{"formula": "SrCuP", "sg": "P-6m2", "xc": "r2SCAN", "bulk modulus B0 [GPa]": 72}
{"formula": "monoclinic Al2Sn3Sr2", "sg": "C2/m", "xc": "SevenNet-l3i5 (machine-learned potential)", "bulk modulus B0 [GPa]": 36}
{"formula": "HfTiAs", "sg": "Cmm2", "case": "2 + 2 superlattice", "xc": "PET-OMAD-S (machine-learned potential)", "bulk modulus B0 [GPa]": 132}
{"formula": "marcasite osmium dinitride", "xc": "PBEsol", "bulk modulus B0 [GPa]": 395, "measured": "bulk modulus 358 GPa (synchrotron XRD in diamond-anvil cell)"}
{"formula": "orthorhombic AlCo4Fe2Ga", "sg": "Pmmn", "case": "2 + 2 superlattice", "xc": "r2SCAN", "bulk modulus B0 [GPa]": 200}
{"formula": "ZnCd5SeSTe4", "sg": "P3m1", "case": "1 + 1 superlattice", "xc": "Stillinger-Weber (force field)", "bulk modulus B0 [GPa]": 49}
{"formula": "Zn2C", "sg": "Fm-3m", "xc": "PBEsol", "bulk modulus B0 [GPa]": 148}
{"formula": "hcp Ag", "sg": "P63/mmc", "xc": "SevenNet-l3i5 (machine-learned potential)", "bulk modulus B0 [GPa]": 92, "measured": "Ag (fcc, Fm-3m): bulk modulus 100 GPa (commercial purity)"}
{"formula": "Fe3Pd4Ni", "sg": "I4/mmm", "xc": "MACE-MPA-0 (machine-learned potential)", "bulk modulus B0 [GPa]": 172}
{"formula": "MnPtNi6", "sg": "P4/mmm", "case": "1 + 1 superlattice", "xc": "PBEsol", "bulk modulus B0 [GPa]": 213}
{"formula": "tetragonal Ag2AlInLa", "sg": "P4/mmm", "case": "2 + 2 superlattice", "xc": "PET-OMat-S (machine-learned potential)", "bulk modulus B0 [GPa]": 66}
{"formula": "trigonal As2CuLaNaNi", "sg": "P3m1", "case": "1 + 1 superlattice", "xc": "PBEsol", "bulk modulus B0 [GPa]": 55}
{"formula": "BiSeI", "sg": "P63mc", "xc": "r²SCAN+D3(BJ)", "bulk modulus B0 [GPa]": 21}
{"formula": "orthorhombic IrPtW2", "sg": "Pmm2", "case": "1 + 1 superlattice", "xc": "SevenNet-0 (machine-learned potential)", "bulk modulus B0 [GPa]": 342}
{"formula": "SiGeSe2S2", "sg": "P21", "case": "2 + 2 superlattice", "xc": "PET-MAD-S 1.6+D3(BJ) (machine-learned potential)", "bulk modulus B0 [GPa]": 17}
{"formula": "trigonal MoNbNi6", "sg": "P-3m1", "case": "2 + 2 superlattice", "xc": "SevenNet-l3i5 (machine-learned potential)", "bulk modulus B0 [GPa]": 210}
{"formula": "orthorhombic CuLiP2Sr2", "sg": "Pmm2", "case": "2 + 2 superlattice", "xc": "r2SCAN", "bulk modulus B0 [GPa]": 56}
{"formula": "zinc-blende ZnSe", "sg": "F-43m", "xc": "PBEsol", "bulk modulus B0 [GPa]": 65, "measured": "bulk modulus 64 GPa"}
{"formula": "wurtzite MgS", "sg": "P63mc", "xc": "HSE06", "bulk modulus B0 [GPa]": 59, "measured": "MgS (Fm-3m): bulk modulus 78.9 GPa (powder, high-pressure equation of state)"}
{"formula": "orthorhombic Ir2Sb2ScTa", "sg": "Pmn2_1", "xc": "PET-MAD-S 1.6 (machine-learned potential)", "bulk modulus B0 [GPa]": 138}
{"formula": "cubic Fe6GeSi", "sg": "Pm-3", "case": "1 + 1 superlattice", "xc": "PET-OMat-S (machine-learned potential)", "bulk modulus B0 [GPa]": 157}
{"formula": "tetragonal AgCo2Sn", "sg": "P4/mmm", "xc": "MACE-MPA-0 (machine-learned potential)", "bulk modulus B0 [GPa]": 109}
{"formula": "rhombohedral Co3Rh3V2", "sg": "R-3m", "case": "1 + 1 superlattice", "xc": "SevenNet-l3i5 (machine-learned potential)", "bulk modulus B0 [GPa]": 223}
{"formula": "tetragonal NbRu4VZn2", "sg": "P4/mmm", "case": "1 + 1 superlattice", "xc": "PET-MAD-S 1.6 (machine-learned potential)", "bulk modulus B0 [GPa]": 198}